Calculated properties

| formula | symmetry | expt. | functional | result |
|---|---|---|---|---|
| YFe3 | R-3m | net moment 1.22 μB/atom (at a low temperature) | r²SCANh | magnetic moment 1.66 μB/atom |
| diaspore (AlO(OH)) | Pnma | - | HSE06+D3 | computed least direct gap 7.99 eV |
| rock-salt calcium telluride | - | - | r²SCAN+D4 | isotropic shear modulus 27.2 GPa; isotropic Young's modulus 66.9 GPa; isotropic Poisson's ratio 0.228; elastic constant C11 94.5 GPa; elastic constant C12 14.4 GPa; elastic constant C13 14.4 GPa |
| yttrium gallium garnet (Y3Ga5O12) | Ia-3d, cubic | - | r2SCAN | cohesive energy 5.82 eV per atom |
| hcp Re | P63/mmc | bulk modulus 372 GPa (hcp, earlier compression experiment) | rVV10 | bulk modulus 351 GPa |
| NbCo3 | P63mc | NbCo3 (C15, Fd-3m): saturation moment per atom 0.128 μB | B3LYP | magnetic moment 1.25 μB/atom |
| zinc telluride (ZnTe) | F-43m, cubic | a = 6.089 Å | OFR2 | lattice constant a 6.058 Å |
| AlCTi2 MAX phase | P63/mmc, hexagonal | - | PBE | formation energy -0.71 eV/atom |